Compound & Space group & System & Theory & Result & lab value \\
\hline
orthorhombic magnesium silicon nitride & Pna21 & temperature: 300 & DFT-HSE06 & κL,c (300 K, BTE, HSE06) 59.03 W/mK & thermal conductivity 23 W/(m K) (polycrystal, 300 K) \\
Sr6Bi3O & Cmc21 & - & r2SCAN+rVV10 & V/N 39.1 Å^3/atom & - \\
Th2N2Se & P-3m1 & - & DFT-r2SCAN & calculated VBM–CBM gap 1.70 eV & - \\
(112)-oriented TiIrSi surface & Pnma & - & DFT-r2SCAN & surface energy γ 2.20 J m⁻² & - \\
LaZrPt & P4/nmm & - & G0W0@r2SCAN & hot-electron lifetime at 2 eV (G0W0) 8.6 fs; mean free path for inelastic scattering of 2 eV electrons at the G0W0 level 0.9 nm; mean free path for inelastic scattering of 5 eV electrons at the G0W0 level 0.2 nm; G0W0 hole lifetime at 2 eV 2.4 fs; inelastic mean free path (IMFP) of 2 eV holes from G₀W₀ 0.75 nm & - \\
LaAg2Zn3 & P6/mmm & - & DFT-r2SCAN & phonon-limited resistivity at 300 K along the most conductive direction (r2SCAN) 21.73 μΩ·cm; resistivity anisotropy ρ_max/ρ_min (r2SCAN) 1.23; phonon-limited resistivity at 77 K from the Ziman formula (r2SCAN) 5.18 μΩ·cm; r2SCAN phonon-limited TCR at 300 K 0.344 % per K; Drude relaxation time at 300 K 7.57 fs; plasma energy ħω_p (r2SCAN) 5.10 eV & - \\
Ba3Si2B6O16 & P-1 & - & the Bethe-Salpeter equation for an X-ray absorption spectrum (on r2SCAN's bands) & σ_abs at the first O K-edge XAS peak (BSE) 1.55 Mb & - \\
Sr2Ir2Cu & Immm & - & r2SCAN, with independent particles & film extinction coefficient at 193 nm 1.51; film RI at 193 nm 1.16; thickness for OD 3 at 193 nm 74 nm & - \\